At the rVV10 level, ZnGe2SiO5 [P3m1] shows a density of states within about 0.2 eV of the Fermi energy of 0.115 states/eV per atom.
At the optB88-vdW level, trigonal Sn2NbSe3Te3 [P3m1] (constrained to the Sn2VSe3Te3 lattice) shows a density of states within about 0.2 eV of the Fermi energy of 0.647 states/eV per atom.
According to LAK, rhombohedral Y3Pd4 [R-3] (uniaxial strain ∥ [0001]: +4.5%) has a computed VBM–CBM gap of 0.00 eV.
According to DFT-PBEsol, GeSiO4 [Cmmm] (+3% biaxial strain in the (001) plane) has an a of 6.244 Å, a cell length b of 6.313 Å, a c-axis lattice parameter of 2.742 Å, a mass per unit volume of 5.061 g/cm³, a mean nearest-neighbour distance of 1.823 Å and a minimum distance from Si to its nearest neighbors of 1.791 Å.
At the PBE+U level, monoclinic Cs2Co3TiF12 [C2/m] shows an E_form of -2.94 eV atom⁻¹.
At the DFT-PBE level, orthorhombic Ti3Hf2Nb3Si8 [Pmm2] shows an a of 3.640 Å, a cell length b of 7.595 Å, a c-axis lattice parameter of 9.212 Å, a mass per unit volume of 6.546 g/cm³ and a mean nearest-neighbour distance of 2.612 Å.
According to DFT-PBE, YTiSO6 [P312] (on the lattice of LaTiSO6) has a net spin moment of 0.06 μB/atom.
According to DFT-PBEsol, tetragonal RuMoN2 [P4/mmm] has a volume of 9.8 Å3/atom.
At the PET-OMat-S (machine-learned potential) level, cubic ordered Mg0.75Zn0.25O [Pm-3m] (uniaxial strain ∥ [111]: -4.5%) shows a volume of 9.5 Å3/atom.
According to DFT-PBEsol, a sheet of NbWS2Se2 has a density of states within about 0.2 eV of the Fermi energy of 0.527 states/eV per atom.
At the DFT-PBE level, B2 RuAl [Pm-3m] (+1.2% biaxial strain in the (001) plane) (remark: without LO-TO splitting) shows a highest phonon wavenumber at q = 0 (without LO–TO splitting) of 304 cm^-1.
According to GW (G₀W₀@PBE), stishovite (SiO2) [P42/mnm] (+2.4% uniaxial strain along [110]) has a computed minimum direct band gap of 7.536 eV. In the lab, unstrained SiO2 (P42/mnm) shows an optical gap of 8.75 eV (single crystal, 290 K, optical absorption threshold).